First-principles data

At the HSE06 level, CsNaZnS2 in I-4m2 (remark: without LO-TO splitting) shows a top optical phonon of 347 cm-1. According to HISS, Y2PtAu in P4/mmm (remark: without LO-TO splitting) has a top optical phonon of 194 cm-1. At the HSE06 level, CaAg2Ga in R-3m (remark: without LO-TO splitting) shows a top optical phonon of 187 cm-1. According to HSE06, Sn2O in P-3m1 (remark: without LO-TO splitting) has a top optical phonon of 161 cm-1. At the LDA level, LiN3 in R-3m (remark: without LO-TO splitting) shows a top optical phonon of 2246 cm-1. Experimentally, LiN3 (C2/m) has a highest zone-centre phonon of 2092 cm⁻¹ (infrared-active asymmetric azide stretch). At the PET-OMat-S (machine-learned potential) level, NaMoCl6 in R-3 (+2% uniaxial strain along [0001]) (remark: without LO-TO splitting) shows a top optical phonon of 344 cm-1. At the r2SCAN level, CoCuSn8 in C222 (on the lattice of CuPtSn8) (remark: without LO-TO splitting) shows a top optical phonon of 177 cm-1. At the PET-MAD-S 1.6+D3(BJ) (machine-learned potential) level, InGa4N5 in R3m (remark: without LO-TO splitting) shows a top optical phonon of 736 cm-1. At the SG4 level, Al3PAs2 in I-4m2 (remark: without LO-TO splitting) shows a top optical phonon of 424 cm-1. According to PET-OMAD-S (machine-learned potential), Hf6CNO in P312 (remark: without LO-TO splitting) has a top optical phonon of 595 cm-1. At the PET-MAD-S 1.6 (machine-learned potential) level, Sc4SbTe4 in C2/m (-2% uniaxial strain along [001]) (remark: without LO-TO splitting) shows a top optical phonon of 224 cm-1. According to PBEsol, Hf2WPt in Fm-3m (remark: without LO-TO splitting) has a top optical phonon of 160 cm-1. According to HSE06, TiNiCuAl in F-43m (-1% biaxial strain in the (001) plane) (remark: without LO-TO splitting) has a top optical phonon of 319 cm-1. According to PBEsol, In4Al2PSb5 in P3m1 (-3% biaxial strain in the (0001) plane) (remark: without LO-TO splitting) has a top optical phonon of 327 cm-1. At the SevenNet-0 (machine-learned potential) level, Ga2Al3As5 in Cm (-0.8% uniaxial strain along [100]) (remark: without LO-TO splitting) shows a top optical phonon of 321 cm-1. According to PBEsol, Sn3SiO8 in Cmmm (remark: without LO-TO splitting) has a top optical phonon of 781 cm-1. At the r2SCAN+D3(BJ)-ATM level, Y2ZnGeO6 in R3 (remark: without LO-TO splitting) shows a top optical phonon of 701 cm-1. According to SevenNet-0 (machine-learned potential), Ga4NAs3 in Amm2 (remark: without LO-TO splitting) has a top optical phonon of 369 cm-1. According to HSE06, Pb2SeTe in P4/nmm (remark: without LO-TO splitting) has a top optical phonon of 123 cm-1. According to r2SCAN, SrCdSn in P63mc (remark: without LO-TO splitting) has a top optical phonon of 148 cm-1. At the r2SCAN level, Cu2CdGeSSe3 in Cm (remark: without LO-TO splitting) shows a top optical phonon of 337 cm-1. According to PET-OMAD-S (machine-learned potential), L10 AuCu in P4/mmm (remark: without LO-TO splitting) has a top optical phonon of 198 cm-1. According to PBEsol, emplectite CuBiS2 (at 3 GPa) (remark: without LO-TO splitting) has a top optical phonon of 348 cm-1. According to PBEsol, W2Mo2Al3Pt in Cmm2 (remark: without LO-TO splitting) has a top optical phonon of 379 cm-1. According to r2SCAN+rVV10, In2SnF4 in I4/mmm (remark: without LO-TO splitting) has a top optical phonon of 335 cm-1. According to HSEsol, HfRuCoGa in F-43m (remark: without LO-TO splitting) has a top optical phonon of 248 cm-1. According to HSE06, LaIrGa3 in I4mm (remark: without LO-TO splitting) has a top optical phonon of 231 cm-1. At the r2SCAN level, HfSeH2 in Pmn21 (-2% uniaxial strain along [100]) (remark: without LO-TO splitting) shows a top optical phonon of 1495 cm-1. According to r2SCAN+D3(BJ), CaHfO3 in R-3 (remark: without LO-TO splitting) has a top optical phonon of 671 cm-1. According to r2SCAN, MgFe2SiP in I4mm (on the lattice of CdFe2SiP) (remark: without LO-TO splitting) has a top optical phonon of 444 cm-1. According to r2SCAN, SrCd2PtPb in I4mm (remark: without LO-TO splitting) has a top optical phonon of 136 cm-1. At the r2SCAN level, Ge3Sn in P-6m2 (remark: without LO-TO splitting) shows a top optical phonon of 276 cm-1.